{"compound": "GdOF", "space_group": "P-62m", "method": "r²SCAN", "volume [Å^3/atom]": 13}
{"compound": "CaTcAsH", "space_group": "P4/nmm", "method": "r²SCAN", "E_form [eV per atom]": -0.7}
{"compound": "CrMoCl6", "space_group": "R3", "method": "GGA-PBE", "net magnetic moment μ [μ_B/atom]": 0.8}
{"compound": "Mn4FeRu", "space_group": "Cmmm", "method": "r²SCAN", "remark": "the magnetic order is undecided", "maximum local moment m_max [μ_B]": 3.66, "μ_0M_s [T]": 0.00, "unsigned degree of spin polarisation at E_F [%]": 0.0, "energy of the lowest non-ferromagnetic order relative to the ferromagnetic state [meV per magnetic atom]": -267}
{"compound": "Pb2TiO6", "space_group": "P4_2/mnm", "method": "r²SCAN", "volume [Å^3/atom]": 13}
{"compound": "LiCoFeF6", "space_group": "P42nm", "method": "r²SCAN+U", "remark": "the magnetic order is undecided", "net magnetic moment μ [μ_B/atom]": 0.0}
{"compound": "cesium selenide", "space_group": "Fm-3m", "method": "rev-vdW-DF2", "E_form [eV per atom]": -1.1}
{"compound": "HfNi6Be6", "space_group": "C2/m", "method": "r²SCAN", "net magnetic moment μ [μ_B/atom]": 0.0}
{"compound": "TaNiB", "space_group": "Cmcm", "method": "r²SCAN+rVV10", "volume [Å^3/atom]": 11}
{"compound": "(S6)(NH3)", "space_group": "P1", "method": "HSE", "calculated direct band gap [eV]": 3.16}
{"compound": "HZO", "space_group": "P-4m2", "method": "DD-r²SCANH with spin-orbit coupling", "calculated E_gap [eV]": 6.7}
{"compound": "Ti2V2O9", "space_group": "I4/m", "method": "r²SCAN", "net magnetic moment μ [μ_B/atom]": 0.0}
{"compound": "LiCuFe2Te4", "space_group": "I-42m", "method": "r²SCAN", "volume [Å^3/atom]": 28}
{"compound": "YMn2O4", "space_group": "I4_1/a", "method": "HSE", "bandgap calculated with the HSE06 hybrid functional [eV]": 2.01}
{"compound": "MnMo2O7", "space_group": "Pnnm", "method": "r²SCAN+U", "maximum local moment m_max [μ_B]": 4.19, "μ_0M_s [T]": 0.00, "energy of the lowest non-ferromagnetic order relative to the ferromagnetic state [meV per magnetic atom]": -3}
{"compound": "YbLu2Te4", "space_group": "R-3m", "method": "r²SCAN+rVV10", "net magnetic moment μ [μ_B/atom]": 0.0}
{"compound": "europium(II) thiocyanate", "space_group": "C2/c", "method": "r²SCAN", "volume [Å^3/atom]": 18, "measured": "volume = 18.84 Å³/atom (diffraction)"}
{"compound": "Rb2In3Sb3Te", "space_group": "Cm", "method": "r²SCAN+rVV10", "net magnetic moment μ [μ_B/atom]": 0.0}
{"compound": "Cs2TlTaS4", "space_group": "Aem2", "system": "wavelength: 2090", "method": "at 2090 nm, r²SCAN carried to HSE06's gap by Miller's rule", "maximum phase-matched effective nonlinear coefficient at 2090 nm [pm/V]": 3.02, "squared phase-matched non-linear coefficient over refractive index cubed at 2090 nm [pm²/V²]": 1.16, "orientationally averaged second-order non-linear coefficient d for a 2090 nm pump [pm/V]": 3.16, "maximum SHG coefficient d for parallel pump and harmonic polarizations at 2090 nm [pm/V]": 4.45}
{"compound": "KTlI2", "space_group": "R-3m", "method": "HSE", "calculated E_gap [eV]": 3.8}
{"compound": "HfNiGe", "space_group": "Pnma", "method": "r²SCAN", "volume [Å^3/atom]": 15}
{"compound": "NaGd2BS5", "space_group": "I4/mcm", "method": "GGA-PBE", "net magnetic moment μ [μ_B/atom]": 0.0}
{"compound": "Sr4HfRu3O12", "space_group": "P21/c", "method": "r²SCAN", "E_form [eV per atom]": -2.5}
{"compound": "Th2Pt2In", "space_group": "P4/mbm", "method": "GGA-PBE", "net magnetic moment μ [μ_B/atom]": 0.0}
{"compound": "GdPdBi", "space_group": "F-43m", "method": "r²SCAN", "E_form [eV per atom]": -1.0}
{"compound": "Ba2AgO2Cl", "space_group": "R-3m", "method": "r²SCAN+rVV10", "volume [Å^3/atom]": 26}
{"compound": "Cr2GaC", "space_group": "P63/mmc", "method": "r²SCAN", "E_form [eV per atom]": -0.1}
{"compound": "KMnVO4", "space_group": "P321", "system": "gap: HSE06, wavelength: 589, thickness: 500", "method": "r²SCAN+U with independent particles and HSE06's gap", "IPA optical dielectric constant": 3.49}
{"compound": "Rb2PtBr5", "space_group": "I4/mmm", "method": "HSEsol", "calculated direct band gap [eV]": 1.04, "calculated E_g^SOC [eV]": 0.98, "mass per unit volume [g/cm^3]": 4.56, "ΔE vs. competing phases [meV/atom]": 23}
{"compound": "LiBPO4F", "space_group": "P2_1", "method": "r²SCAN", "volume [Å^3/atom]": 11}
{"compound": "Li2Pt3S4", "space_group": "Immm", "method": "r²SCAN+rVV10", "calculated direct band gap [eV]": 1.04}
{"compound": "LaPt2BeSi", "space_group": "P4/nmm", "method": "GGA-PBE", "mass per unit volume [g/cm^3]": 10.69, "ΔE vs. competing phases [meV/atom]": 50, "cohesive energy [eV per atom]": 5.65, "DOS at E_F [per eV per atom]": 0.68}